Simulation summary

compound	symmetry	case	theory	remark	volume [Å³/atom]	experiment
trigonal Cd1 Hg5 S2 Te4	No. 156	-	DFT (PBEsol)	-	31	-
tetragonal Fe2 Mg1 Y3	No. 123	-	PET-OMat-S (machine-learned potential)	-	22	-
rhombohedral O4 Sr1 W1	No. 166	-	PBEsol+U	-	12	-
orthorhombic Ca2 Cu1 Si1	No. 38	-	OFR2	-	24	-
TiAl3-type Pd3In	I4/mmm	+1% biaxial strain in the (110) plane	DFT (LDA)	-	15	-
tetragonal Nb1 Se4 Y1	No. 88	-	TM	-	26	-
rhombohedral Ni1 O4 Sr3	No. 167	-	hybrid DFT (HSE06)	-	16	-
LuTiGa	P4/nmm	-	MACE-MPA-0 (machine-learned potential)	doubtful: it relaxed to a cell whose proportions differ from the given one's by over 8%	21	-
WTa2Pt	P4/mmm	-	EAM (force field)	doubtful: it relaxed to a cell whose proportions differ from the given one's by over 8%	17	-
orthorhombic Au2 Ba1 Se4 Si1	No. 23	-	DFT (r2SCAN)	-	28	-
4H-SiC	-	+3% biaxial strain in the (10-10) plane	DFT (r2SCAN)	-	11	unstrained SiC (R3m): volume 10.35 Å³/atom (diffraction)
rhombohedral As4 In5 N1	No. 160	-	BEEF-vdW	-	27	-
trigonal Ba1 In2 Sr1 Zn2	No. 164	-	rev-vdW-DF2	-	29	-
tetragonal In1 Nb1 Ti1 Zn1	No. 99	-	hybrid DFT (HSE06)	-	17	-
Sn3C2Ge	Cm	-	BEEF-vdW	-	21	-
orthorhombic Be2 Hg2 S1 Te3	No. 25	-	MS-PBEl	-	26	-
monoclinic As2 Ba1 Ge1 O8	No. 12	-0.5% biaxial strain in the (001) plane	DFT (PBEsol)	-	14	-
rhombohedral Al1 La1 Lu1 O6 Y1	No. 146	-	SevenNet-l3i5 (machine-learned potential)	-	13	-
tetragonal As1 Cl5 Fr2 O1	No. 107	-	DFT (PBEsol)	-	30	-
cubic Cr1 Ga1 Mn2	No. 225	-	PET-OMat-S (machine-learned potential)	-	12	-
Sc4In3GaO12	P-1	-	DFT (PBEsol)	-	11	-
BeZn2Te3	P3m1	-	HSEsol	-	26	-
AgInSO5	C2/c	-	DFT (r2SCAN)	-	13	-
tetragonal As4 Be1 Ge2 Hg1	No. 121	-	HSEsol	-	22	-
orthorhombic Al1 Zn2	No. 65	-	PET-OMAD-S (machine-learned potential)	-	15	-
monoclinic Mg1 P2 Si1	No. 8	-	TM	-	21	Mg1 P2 Si1 (I-42d): volume 20.65 Å³/atom (diffraction)
orthorhombic Al1 B2 Ga1 Sb4	No. 38	-	DFT (PBEsol)	-	23	-
orthorhombic Cu2 Sn1 Te3	No. 44	+1.6% biaxial strain in the (001) plane	DFT (PBEsol)	-	28	-
LaCu4Ag2	I4/mmm	-	DFT (r2SCAN)	-	17	-
K2GaO2F	P-3m1	-	DFT (PBEsol)	-	13	-
monoclinic Hg3 S1 Se1 Te1	No. 8	-	HISS+SOC	-	29	-
tetragonal Ge1 Ni2 Pd2 Si1	No. 99	-	r²SCAN+rVV10	-	13	-